formula; symmetry; measured; functional; electron-phonon coupling constant λ
CoLaC₂; Amm2; -; linear response in PBEsol; 0.25
Al₂CuTi; P4/mmm; -; linear response in PBEsol; 0.22
BeTc₂Si₂; I4/mmm; -; linear response in PBEsol; 1.64
In₅PtNi₂; R-3m; -; linear response in PBEsol; 0.24
ThGeSe; I4/mmm; -; linear response in PBEsol; 0.39
RhLaH₃; Pm-3m; -; linear response in PBEsol; 0.56
AlCoSi; F-43m; -; linear response in PBEsol; 0.62
Lu4RuOs; P4/mmm; -; linear response in PBEsol; 0.13
NbHfCN; P4/mmm; -; linear response in PBEsol; 0.77
PtRa₇Na; I4mm; -; linear response in PBEsol; 0.31
Zr2CSe MAX phase; P63/mmc; -; linear response in PBEsol; 0.12
PtLaSi; P-6m2; PtLaSi (I41md): electron–phonon coupling constant = 0.61 (polycrystal, by McMillan's formula, from Tc and the calorimetric Debye temperature); linear response in PBEsol; 1.16
delta′-Ti₂N; -; -; linear response in PBEsol; 0.28
HfSb; P213; -; linear response in PBEsol; 0.27
PdLaH₃; Pm-3m; -; linear response in PBEsol; 0.32
C15 CaPd2; Fd-3m; -; linear response in PBEsol; 0.23
BiLa₂Te; R-3m; -; linear response in PBEsol; 0.24
RhLa₂Li; Fm-3m; -; linear response in PBEsol; 1.38
Co₂YB₂C; I4/mmm; -; linear response in PBEsol; 0.28
BaCaAl2Si2; P-6m2; -; linear response in PBEsol; 0.47
ThPbTe; I4/mmm; -; linear response in PBEsol; 0.26
Sn₂NiSr; Cmcm; -; linear response in PBEsol; 0.44
hexagonal OsB₂; -; OsB2 (Pmmn): electron–phonon coupling constant = 0.5 (by McMillan's formula, inverted McMillan formula); linear response in PBEsol; 0.65
HgPdBa₂; Amm2; -; linear response in PBEsol; 0.47
In₄Ni₄Ca₃; I-43m; -; linear response in PBEsol; 0.24
TiSiPo; P4/nmm; -; linear response in PBEsol; 0.21
B2 LuZn; Pm-3m; -; linear response in PBEsol; 0.44
TlPbBi; P-6m2; -; linear response in PBEsol; 1.17
TcSi; Pm-3m; -; linear response in PBEsol; 0.79
Ir₂BaAs₂; I4/mmm; -; linear response in PBEsol; 0.64
Pd₂Ba₃; R-3m; -; linear response in PBEsol; 0.14
YPdCu4; F-43m; -; linear response in PBEsol; 0.34